Computed values

compound  symmetry  case  measured  method  remark  result
PdNi  Fd-3m  -  -  SevenNet-l3i5 (machine-learned potential)  -  formation energy 0.1 eV/atom
WMo3S5Se3  Cm  +2.4% biaxial strain in the (100) plane  -  PBE+D3(BJ)  -  longest distance from W to its first shell of neighbours 2.548 Å; strain normal to the (100) plane -0.831 %
tetragonal ordered Ta₀.₅Nb₀.₅C  P4/mmm  +1.5% biaxial strain in the (110) plane  -  TPSS  -  density of states within about 0.2 eV of the Fermi level 0.335 states/eV per atom; mean Fermi velocity 8.594 10⁵ m/s
orthorhombic ordered Ge₀.₃Si₀.₇  Imm2  +1.5% biaxial strain in the (001) plane  -  PET-OMAD-S (machine-learned potential)  -  volume 21 Å³/atom
monoclinic LaY₃O₆  Pm  -  -  DFT-PBE  -  mean distance from the Y site to its first shell of neighbours 2.351 Å
orthorhombic Ti₂NbCN₂  Amm2  -  -  DFT-r2SCAN  -  formation energy -1.5 eV/atom
monoclinic Ga₅P₂As₂Sb  Cm  -  -  HSE06@PBE  -  calculated band gap 1.3 eV
Si2CGe  P3m1  +1% biaxial strain in the (0001) plane  -  PW91  -  density of states within about 0.2 eV of the Fermi level 0.127 states/eV per atom
monoclinic Ga₂Al₂PAs₃  Cm  +1% uniaxial strain along [100]  -  PBE+D4  -  volume 22 Å³/atom
hexagonal KBa₆Sc  P6̄m2  -  -  DFT-PBE  -  density of states within about 0.2 eV of the Fermi level 1.996 states/eV per atom
CaZn2P2  P-3m1  +0.75% biaxial strain in the (11-20) plane  unstrained CaZn2P2 (P-3m1): volume 19.31 Å³/atom (diffraction)  PBE+D3  -  volume 19 Å³/atom
Cd2AsBr  -  sheet, +1.6% uniaxial strain in its plane, at right angles to a shortest lattice vector  -  DFT-PBE  doubtful: the k-mesh, or the interpolation on it, may be too coarse  shortest distance from Br to its first shell of neighbours 2.880 Å; transverse strain in the plane -1.113 %
AlB2-type ZrB2  P6/mmm  -  -  DFT-PBE  -  resistivity times mean free path, ρλ (along c) 25.13 10⁻¹⁶ Ω m²
cubic diamond (carbon)  -  -  volume 5.67 Å³/atom (diffraction)  DFT (LDA)  -  volume 6 Å³/atom
zinc-blende Si₀.₅Ge₀.₅  F4̄3m  +0.8% biaxial strain in the (110) plane  -  GFN1-xTB (tight binding)  -  energy relative to the unstrained cell 1.373 meV/atom; mean in-plane stress, positive in tension 1.160 GPa
monoclinic PbGeO₂  Cm  at 8 GPa  -  PBE0@PBE  -  calculated band gap 2.4 eV
tetragonal Mg₂HfSnO₆  I4/m  -  -  DFT-PBEsol  -  mean electron effective mass 0.30 m_e
orthorhombic ditantalum pentoxide (Ta₂O₅)  Pbam  -  -  DFT-PBE  -  energy relative to the Pmm2 structure 12.85 meV/atom
tetragonal HgGe₄S₅  I4/mmm  -  -  vdW-DF-C09  -  formation energy -0.6 eV/atom
VZrS2Se2  P-3m1  -  -  DFT (LDA)  -  net magnetic moment 0.2 μB/atom
triclinic Sc₂GaAl₃N₆  P1̄  -  -  DFT-PBE  -  density 4.576 g/cm³; mean distance to the nearest neighbour 2.072 Å; lattice constant a 5.225 Å; lattice constant b 6.767 Å; lattice constant c 7.410 Å
orthorhombic ordered Mg₀.₅Zn₀.₅F₂  Cmmm  -  -  DFT (LDA)  -  calculated smallest direct gap 4.698 eV
orthorhombic AlGaB₂N₄  Amm2  -  -  MS2  -  calculated band gap 3.3 eV
hexagonal TlNbC₂  P6₃mc  -  -  MACE-MPA-0+D3(BJ) (machine-learned potential)  without LO-TO splitting  highest zone-center phonon frequency 553 cm-1
CsMnI3  P63/mmc  -1.2% biaxial strain in the (0001) plane  unstrained CsMnI3 (P63/mmc): ordered moment 3.7 μB (powder, for Mn, neutron diffraction)  DFT-r2SCAN  -  largest spin moment on one atom 4.457 μB; energy relative to the unstrained cell 1.245 meV/atom; mean in-plane stress, positive in tension -0.393 GPa
RuPdTiSi6  P3m1  -  -  DFT-r2SCAN  -  calculated band gap 0.0 eV
hexagonal germanium(IV) oxide (GeO₂)  P6₃22  -  -  DFT (LDA)  -  mean electron effective mass 0.55 m_e
orthorhombic Bi₂PbSnO₆  Pmm2  -  -  DFT-PBEsol  -  calculated band gap 0.7 eV
tetragonal CaPd₂P₂  I4/mmm  -  -  DFT-r2SCAN  -  density of states within about 0.2 eV of the Fermi level 0.354 states/eV per atom
orthorhombic ordered W₀.₅Mo₀.₅O₃  Cmmm  -  -  HSE06@PBE  -  calculated band gap 1.8 eV
TaP  I41md  -  -  DFT-PBE  -  volume 16 Å³/atom
monoclinic ordered Ge₀.₆₂₅Si₀.₃₇₅  Cm  +3% uniaxial strain along [100]  -  PET-MAD-S 1.6 (machine-learned potential)  -  volume 22 Å³/atom